DFT results

r²SCAN predicts that Cu1 Ir1 Pt2 in Cmmm has a copper electric field gradient (V_zz) of -1.42 ×10²¹ V/m², a Cu quadrupolar asymmetry parameter η_Q of 0.02, an abs(C_Q) for Cu of 7.58 MHz and a highest ν_NQR(Cu) of 3.79 MHz. r²SCAN gives vanadium pentoxide in C2/m a vanadium electric field gradient (V_zz) of -1.18 ×10²¹ V/m², a V quadrupolar asymmetry parameter η_Q of 0.65, an abs(C_Q) for V of 1.49 MHz and a highest ν_NQR(V) of 0.305 MHz. In the lab, V2O5 (Pmmn) shows a field gradient asymmetry of 0.04 (for V, by nuclear magnetic resonance, on a single crystal) and a quadrupole coupling of 0.805 MHz (for V, for ⁵¹V, by nuclear magnetic resonance, on a single crystal). r²SCAN gives Al2 V5 W1 in P4̄m2 a tungsten electric field gradient (V_zz) of 15.0 ×10²¹ V/m², a W quadrupolar asymmetry parameter η_Q of 0.00, an aluminum electric field gradient (V_zz) of -0.66 ×10²¹ V/m², an Al quadrupolar asymmetry parameter η_Q of 0.65, an abs(C_Q) for Al of 2.34 MHz and a highest ν_NQR(Al) of 0.657 MHz. r²SCAN gives Pd6Au5Ge in Immm a germanium electric field gradient (V_zz) of 4.74 ×10²¹ V/m², a Ge quadrupolar asymmetry parameter η_Q of 0.09, an abs(C_Q) for Ge of 22.5 MHz and a highest ν_NQR(Ge) of 3.74 MHz. r²SCAN predicts that Ca5 Ge2 P6 in Pbam has a germanium electric field gradient (V_zz) of -5.03 ×10²¹ V/m², a Ge quadrupolar asymmetry parameter η_Q of 0.26, an abs(C_Q) for Ge of 23.8 MHz and a highest ν_NQR(Ge) of 3.95 MHz. r²SCAN predicts that Al1 Ga2 Ni4 Sc1 in R3̄m has a scandium electric field gradient (V_zz) of -0.90 ×10²¹ V/m², a Sc quadrupolar asymmetry parameter η_Q of 0.00, an abs(C_Q) for Sc of 4.77 MHz, a highest ν_NQR(Sc) of 1.02 MHz, a gallium electric field gradient (V_zz) of 1.54 ×10²¹ V/m² and a Ga quadrupolar asymmetry parameter η_Q of 0.00. r²SCAN+rVV10 gives La6 P1 S2 Te3 in C2/m a phosphorus electric field gradient (V_zz) of 0.25 ×10²¹ V/m², a P quadrupolar asymmetry parameter η_Q of 0.03, a sulfur electric field gradient (V_zz) of 0.05 ×10²¹ V/m², a S quadrupolar asymmetry parameter η_Q of 0.10, an abs(C_Q) for S of 0.088 MHz and a highest ν_NQR(S) of 0.044 MHz. r²SCAN+rVV10 predicts that Br6 Fr1 K5 in C2/m has a francium electric field gradient (V_zz) of 2.40 ×10²¹ V/m² and a Fr quadrupolar asymmetry parameter η_Q of 0.15. r²SCAN gives O6 Rh1 Y3 in R3̄ an yttrium electric field gradient (V_zz) of -5.97 ×10²¹ V/m² and an Y quadrupolar asymmetry parameter η_Q of 0.66. r²SCAN predicts that Hf1 O12 Tl2 W3 in R3̄m has a thallium electric field gradient (V_zz) of 1.27 ×10²¹ V/m², a Tl quadrupolar asymmetry parameter η_Q of 0.00, a hafnium electric field gradient (V_zz) of -3.11 ×10²¹ V/m², a Hf quadrupolar asymmetry parameter η_Q of 0.00, an abs(C_Q) for Hf of 254 MHz and a highest ν_NQR(Hf) of 54.4 MHz. r²SCAN gives H-phase Ti₂CS a titanium electric field gradient (V_zz) of 0.56 ×10²¹ V/m², a Ti quadrupolar asymmetry parameter η_Q of 0.00, an abs(C_Q) for Ti of 3.35 MHz, a highest ν_NQR(Ti) of 0.718 MHz, a carbon electric field gradient (V_zz) of 0.38 ×10²¹ V/m² and a C quadrupolar asymmetry parameter η_Q of 0.00. r²SCAN predicts that Al1 Mg1 Rh4 Zn2 in P4/mmm has an aluminum electric field gradient (V_zz) of 0.06 ×10²¹ V/m², an Al quadrupolar asymmetry parameter η_Q of 0.00, an abs(C_Q) for Al of 0.197 MHz and a highest ν_NQR(Al) of 0.059 MHz. r²SCAN+U gives Ce1 Co1 Cr2 O8 in Cm a cobalt electric field gradient (V_zz) of -8.90 ×10²¹ V/m², a Co quadrupolar asymmetry parameter η_Q of 0.08, an abs(C_Q) for Co of 90.3 MHz and a highest ν_NQR(Co) of 19.3 MHz. r²SCAN gives Ga1 Pt1 Zn2 in P6₃/mmc a zinc electric field gradient (V_zz) of -3.78 ×10²¹ V/m², a Zn quadrupolar asymmetry parameter η_Q of 0.00, an abs(C_Q) for Zn of 11.2 MHz, a highest ν_NQR(Zn) of 3.35 MHz, a gallium electric field gradient (V_zz) of 16.7 ×10²¹ V/m² and a Ga quadrupolar asymmetry parameter η_Q of 0.00. r²SCAN predicts that Ac1 N4 Na2 Tc1 in Pmn2₁ has a sodium electric field gradient (V_zz) of 1.03 ×10²¹ V/m², a Na quadrupolar asymmetry parameter η_Q of 0.88, an abs(C_Q) for Na of 2.59 MHz, a highest ν_NQR(Na) of 1.45 MHz, an actinium electric field gradient (V_zz) of 6.35 ×10²¹ V/m² and an Ac quadrupolar asymmetry parameter η_Q of 0.89. r²SCAN gives Ag4 Se1 Te1 in C2/c a tellurium electric field gradient (V_zz) of -11.2 ×10²¹ V/m², a Te quadrupolar asymmetry parameter η_Q of 0.58, a selenium electric field gradient (V_zz) of -11.9 ×10²¹ V/m² and a Se quadrupolar asymmetry parameter η_Q of 0.69.